DFT results

Calculations on NaYSeTe (I212121) (+1.6% biaxial strain in the (001) plane) with r²SCAN yield a V/N of 33.8 Å³/atom. Calculations on Pt2Si3 (P63/mmc) with rMS-RPBEl yield a V/N of 15.9 Å³/atom. With PET-OMat-S (machine-learned potential), we obtain for HgCd₂S₂Te (P3m1) a V/N of 29.6 Å³/atom. Calculations on Pt₅Ta (P2/m) with r²SCAN yield a V/N of 15.5 Å³/atom. Calculations on Cu₂CaO₄ (I4₁/a) with GGA-PBEsol yield a V/N of 10.8 Å³/atom. Calculations on Zr3SSe5 (P3m1) (+1% biaxial strain in the (0001) plane) with GFN1-xTB (tight binding) (remark: doubtful: it relaxed to a cell whose proportions differ from the given one's by over 8%) yield a V/N of 24.2 Å³/atom. With r²SCAN, we obtain for In2AlGaSe4 (Cm) a V/N of 27.6 Å³/atom. With HSE, we obtain for Pb₇Ge₉ (P3m1) a V/N of 30.5 Å³/atom. With r2SCAN+D4, we obtain for Ga₆Ag₂SrBa (Amm2) a V/N of 21.8 Å³/atom. With r²SCAN, we obtain for Mg₂SrTeO₆ (R3̄) (pressurized to 10 GPa) a V/N of 11.9 Å³/atom. With WC, we obtain for In₃CuSr (I4mm) a V/N of 24.5 Å³/atom. In the lab, Ir3V (Pm-3m) shows a volume of 13.85 Å³/atom (diffraction). Calculations on Ir₃V (P6₃/mmc) with mBEEF yield a V/N of 13.3 Å³/atom. With r²SCAN, we obtain for Cd₂Mg₂Se₃S (P1) (remark: doubtful: two programs disagree under PBEsol) a V/N of 25.4 Å³/atom. Calculations on Zr2InS4 (P2/m) with MACE-MPA-0 (machine-learned potential) yield a V/N of 26.2 Å³/atom. With r²SCAN, we obtain for Zn₄MgTe₅ (R3̄m) a V/N of 24.1 Å³/atom. With rVV10, we obtain for Tl₂O₂ClI (Pmm2) (ε_biax = +1.2% in the (001) plane) a V/N of 24.5 Å³/atom. With GGA-PBEsol, we obtain for Li2Cu (I4/mmm) a V/N of 14.1 Å³/atom. With SevenNet-0 (machine-learned potential), we obtain for AlK₂H₅ (P4/mmm) a V/N of 15.4 Å³/atom. With r²SCAN, we obtain for MgSe₂ (C2/m) (remark: doubtful: it relaxed to a cell whose proportions differ from the given one's by over 8%) a V/N of 24.7 Å³/atom. Calculations on Zn₃Au₂CuPd₆ (Cmmm) (pressurized to 20 GPa) with vdW-DF2 yield a V/N of 14.7 Å³/atom. With HSE, we obtain for Cu₄NaP₃ (R3̄m) a V/N of 16.2 Å³/atom. Calculations on CuNiZr₄ (Cmmm) with r2SCAN+rVV10 yield a V/N of 18.7 Å³/atom. With MACE-MPA-0+D3(BJ) (machine-learned potential), we obtain for Ti3SnO8 (Immm) a V/N of 11.0 Å³/atom. With r2SCAN+SOC, we obtain for ZnHgSSe (R3m) a V/N of 24.2 Å³/atom. Calculations on Al₃MoTi₂ (P2/m) with N12 yield a V/N of 15.5 Å³/atom. With r²SCAN, we obtain for CaTiPt2Al (I-4m2) a V/N of 19.3 Å³/atom. Calculations on AgHg2GaS4 (I-42m) with r²SCAN yield a V/N of 23.7 Å³/atom. With DFT-LDA, we obtain for PtRh (R3̄m) a V/N of 14.0 Å³/atom. Calculations on Ba₂AlTaO₆ (barium aluminum tantalate) (Fm3̄m) with r2SCAN+D3(BJ) yield a V/N of 12.6 Å³/atom. With HSE, we obtain for Sr2CoAuP2 (P-6m2) (remark: doubtful) a V/N of 22.5 Å³/atom. Calculations on RuMoTi₂N₂ (Imm2) with PET-MAD-S 1.6 (machine-learned potential) yield a V/N of 11.8 Å³/atom. Calculations on B3 beryllium sulfide (-2% [001] uniaxial strain) with M06-SX yield a V/N of 14.1 Å³/atom.